compound; symmetry; system; method; remark; result; observed
Mn₂YBiO₆; R3; lattice fixed to that of Mg₂YBiO₆; PET-OMat-S (machine-learned potential); without LO-TO splitting; highest zone-center phonon frequency 495 cm⁻¹; -
Cr₃Si; Fm3̄m; -; DFT (LDA); -; formation energy -0.17 eV per atom; Cr3Si (Pm-3n): formation enthalpy = -140 kJ/mol (298 K)
NbIO₄F₂; P1; -; PBEsol+DMFT; -; "largest lasting moment of a d shell in the paramagnet 0.000 μB; largest instantaneous moment of a d shell 1.341 μB"; -
CaC₂N₂Se₂; C2/c; +2.4% [010] uniaxial strain; DFT-PBEsol; without LO-TO splitting; highest zone-center phonon frequency 2021 cm⁻¹; -
Ti₂VGe₂Si₄; C222; -; HSEsol; -; volume 13.6 Å³ per atom; -
FrAgCu₂Se₂; C2/m; +2% biaxial (010) strain at constant perpendicular cell length; DD-PBE0; -; theoretical smallest direct gap 3.237 eV; -
2H-WSe2; P63/mmc; +0.75% biaxial strain in the (0001) plane; GFN1-xTB (tight binding); -; volume 19.1 Å³ per atom; unstrained WSe2 (P63/mmc): volume = 20.26 Å³/atom (diffraction)
CsKOsO₄; I4̄; -; DFT-r2SCAN; -; "lowest optical phonon at the zone centre (negative if imaginary) 60.91 cm⁻¹; mean electronic relative permittivity 2.377; long-wavelength refractive index (mean over directions) 1.542"; -
Ta₄W₃Al; Pmmm; -; optB86b-vdW; -; volume 16.8 Å³ per atom; -
BeZn₃S₄; P4̄m2; -; N12-SX; -; theoretical band gap 4.08 eV; -
SnS₂; Pbcn; -; DFT-PBEsol; without LO-TO splitting; highest zone-center phonon frequency 337 cm⁻¹; SnS2 (P-3m1): highest zone-centre phonon = 339 cm⁻¹ (single crystal, room-temperature far-infrared reflectivity)
ordered ZnSn₀.₇₅Ge₀.₂₅N₂; P1; -; DFT-r2SCAN; without LO-TO splitting; highest zone-center phonon frequency 707 cm⁻¹; -
Pd₂AuIn₄; C2/m; -; DFT-HSE06; doubtful: the k-mesh, or the interpolation on it, may be too coarse; lowest optical phonon at the zone centre (negative if imaginary) 60.86 cm⁻¹; -
InAgSeTe; R3̄m; -; PET-OMat-S (machine-learned potential); without LO-TO splitting; highest zone-center phonon frequency 167 cm⁻¹; -
AgAuO₂; Cmcm; -; RPA@r²SCAN; -; formation energy 0.02 eV per atom; -
InGaZnO₄; R3m; under 10 GPa pressure; DD-r²SCANH; -; theoretical smallest direct gap 4.352 eV; InGaZnO4 (R-3m) at ambient pressure: band gap = 3.27 eV (powder, optical gap)
Mg7HgO8; Pmmm; -; revTPSS; -; theoretical smallest direct gap 2.347 eV; -
PdPt₂Te₃Se₃; R3; -; r²SCAN+rVV10; without LO-TO splitting; highest zone-center phonon frequency 201 cm⁻¹; -
Mg₂SbN; R3̄m; lattice fixed to that of Mg₂BiN; PET-OMat-S (machine-learned potential); without LO-TO splitting; highest zone-center phonon frequency 420 cm⁻¹; -
NbSnSSe₃; P3m1; -; optB88-vdW; -; formation energy -0.48 eV per atom; -
Nb₃Cu; Cmmm; -; v2-sregTM; -; "density of states within about 0.2 eV of the Fermi level 0.831 states/eV per atom; mean Fermi velocity 4.142 10⁵ m/s"; -
FrLiCuPo₂; I4̄m2; -; PET-MAD-S 1.6 (machine-learned potential); doubtful: it relaxed to a cell whose proportions differ from the given one's by over 8%; "elastic constant C44 18.70 GPa; Poisson's ratio (Hill average) 0.248; longitudinal speed of sound in a polycrystal 2.422 km/s; transverse speed of sound in a polycrystal 1.402 km/s; elastic Debye temperature 144.7 K"; -
PbGe₂Si₅; I4̄2m; -; vdW-DF-C09; -; formation energy 0.16 eV per atom; -
ordered CGe₀.₄Si₀.₆; Imm2; -; DFT (LDA); -; density of states within about 0.2 eV of the Fermi level 0.301 states/eV per atom; -
MgPb2S2Se; I4/mmm; at 8 GPa; r²SCAN50; -; theoretical band gap 3.24 eV; -
AlB₂N₃; P3m1; under 3 GPa pressure; PBEsol on HSE06 bands with spin–orbit coupling; -; "electron mobility at 300 K (mean over directions) 361.1 cm²/(V s); electron mobility at 300 K (in the basal plane) 304.0 cm²/(V s); electron mobility at 300 K (along c) 475.4 cm²/(V s); hole mobility at 300 K (mean over directions) 40.30 cm²/(V s); hole mobility at 300 K (in the basal plane) 56.07 cm²/(V s); hole mobility at 300 K (along c) 8.753 cm²/(V s)"; -
BaAu2Al3; P6/mmm; -; DFT-r2SCAN; -; "density of states within about 0.2 eV of the Fermi level 0.356 states/eV per atom; Drude plasma energy (mean over directions) 5.772 eV; Drude plasma energy (in the basal plane) 5.428 eV; Drude plasma energy (along c) 6.405 eV; resistivity times mean free path, ρλ (mean over directions) 13.60 10⁻¹⁶ Ω m²; resistivity times mean free path, ρλ (in the basal plane) 14.24 10⁻¹⁶ Ω m²"; -
GaBiSSe₃; P1; -; DFT-PBEsol; doubtful; "mean electronic relative permittivity 8.608; long-wavelength refractive index (mean over directions) 2.934"; -
SbSI; C2/m; -; DSH; -; theoretical band gap 2.13 eV; SbSI (phase not stated): optical gap = 1.95 eV (single crystal, light polarized perpendicular to spontaneous polarization, optical absorption)
BiTe₂; C2/m; -; PET-OMAD-S+D3(BJ) (machine-learned potential); without LO-TO splitting; highest zone-center phonon frequency 171 cm⁻¹; -
ordered Al₀.₂₅Ga₀.₇₅Te₀.₂₅Se₀.₅S₀.₂₅; Pm; -; HSE06+D3(BJ); -; mean electron effective mass 0.29 electron masses; -
SiS₂; Pna2₁; -0.75% isotropic strain within the (001) plane; PET-OMAD-S (machine-learned potential); -; lowest optical phonon at the zone centre (negative if imaginary) 76.55 cm⁻¹; -